First-principles data

Q: What does DFT-r2SCAN give for wurtzite-stannite copper cadmium germanium sulfide (space group Pmn21)?
A: The magnetic moment is 0.00 μB per atom.

Task: estimate the DFT-r2SCAN result for NbLi2H6 (space group P-62m).
Answer: magnetic moment 0.00 μB per atom

Task: estimate the r²SCAN+U result for Li2CuO2 (space group Immm).
Answer: magnetic moment 0.00 μB per atom
As measured, it has a saturation moment per atom of 0.198 μB (single crystal, in a saturating field, 1.45 K, pulsed-field magnetization to 60 T).

Q: What does DFT-r2SCAN give for Sr2Si5N8 (space group Pmn21)?
A: The magnetic moment is 0.00 μB per atom.

Task: estimate the DFT-r2SCAN result for Ga2SiO5 (space group Pnnm).
Answer: magnetic moment 0.00 μB per atom

Q: What does DFT-r2SCAN give for Ni8Sr2P (space group Amm2) (remark: the magnetic order is undecided)?
A: The magnetic moment is 0.21 μB per atom.

Task: estimate the DFT-r2SCAN result for Bi4Sc5Se (space group I4/mmm).
Answer: magnetic moment 0.00 μB per atom

Task: estimate the DFT-r2SCAN result for Cu3ScSe3 (space group R-3).
Answer: magnetic moment 0.00 μB per atom

Task: estimate the DFT-r2SCAN result for Au2La4O (space group I4/mmm).
Answer: magnetic moment 0.03 μB per atom

Task: estimate the r²SCAN+U result for β-zinc molybdenum oxide.
Answer: magnetic moment 0.00 μB per atom

Q: What does r²SCAN+U give for Fe9Ca4O17 (space group P1) (remark: the magnetic order is undecided)?
A: The magnetic moment is 0.00 μB per atom.

Q: What does DFT-r2SCAN give for HfZrCo4B4 (space group P4/mmm)?
A: The magnetic moment is 0.00 μB per atom.